DFT results

ordered Na1.5Li1.5Sb (P-6m2, No. 187) / PBEsol (remark: doubtful) / mean clamped-ion dielectric constant: 8.630 / mean long-wavelength refractive index: 2.938
MgAl7 (P-6m2) / PBEsol (remark: doubtful) / alloy formation energy referenced to the P63/mmc phases of magnesium and aluminum: 5.748 meV/atom
Ag2CuIn (I-4m2, No. 119) / PBEsol / bulk modulus B: 113 GPa
hcp Ag (P6_3/mmc, No. 194), +1% biaxial strain in the (0001) plane / PBE / theoretical band gap: 0.00 eV [measured: unstrained Ag (phase not stated): band gap = 0 eV (a metal, no gap)]
cubic SrF2 (Fm-3m), -0.75% biaxial strain in the (110) plane / GW (G₀W₀@PBEsol) / theoretical smallest valence-to-conduction band gap at the same k-point: 10.38 eV
Li2AuGa (F-43m) / LDA / N(E) within ~0.2 eV of E_F: 0.287 states/eV per atom / ⟨v_F⟩: 10.57 10⁵ m/s
InP / TPSS / cell volume per atom: 26.3 Å³/atom [measured: volume = 25.03 Å³/atom (diffraction)]
N2NbTi (P-6m2, No. 187) / PET-OMAD-S (machine-learned potential) / C44: 136.9 GPa / Poisson's ratio from the Hill-averaged bulk and shear moduli: 0.243 / speed of sound (longitudinal, polycrystalline): 8.511 km s⁻¹ / S-wave velocity of the polycrystalline material: 4.960 km s⁻¹ / Debye temperature from elastic wave velocities: 758.2 K
L12 Pt3Y (Pm-3m, No. 221), -1% biaxial strain in the (001) plane / PBE / theoretical band gap: 0.00 eV
AlBPSb (P3m1, No. 156) / PET-OMAD-S (machine-learned potential) (remark: doubtful) / average κ_L at 300 K: 62.67 W/m·K / κ_L perpendicular to c at 300 K: 71.55 W/m·K / c-axis lattice thermal conductivity at 300 K: 44.93 W/m·K / orientation-averaged phonon thermal conductivity at 300 K for isotopically pure material: 64.72 W/m·K
CNi2 (I4/mcm, No. 140), on the lattice of Ni2B / r2SCAN+rVV10 / ρ × λ parallel to the c axis: 21.98 10⁻¹⁶ Ω m²
TiZrVC2 (R3m) / PBEsol / C33: 302.6 GPa / C44: 32.46 GPa / intraband plasma frequency ω_p (isotropic average): 3.614 eV / in-plane Drude plasma frequency: 3.821 eV / bare c-axis plasma frequency ω_p,c: 3.159 eV / ⟨ρλ⟩ (orientational average): 12.69 10⁻¹⁶ Ω m²
zinc-blende AlAs (F-43m), -3% uniaxial strain along [111], other dimensions held / TASK / electron effective mass m*: 0.30 m_e [measured: unstrained AlAs (zinc blende, F-43m): electron mass = 0.71 m_e (density-of-states)]
Al2Li3 (R-3m, No. 166) / PET-OMAD-S (machine-learned potential) / polycrystalline shear modulus in the Voigt-Reuss-Hill approximation: 31.79 GPa / modulus of elasticity (Hill average): 74.41 GPa / C11: 103.6 GPa / C12: 17.60 GPa / C13: 4.19 GPa / C33: 83.57 GPa
AgAl2Cu (P3m1, No. 156) / optB88-vdW / theoretical band gap: 0.00 eV
GaSb / PBEsol / bulk modulus B: 50 GPa [measured: bulk modulus = 56.3 GPa (zincblende)]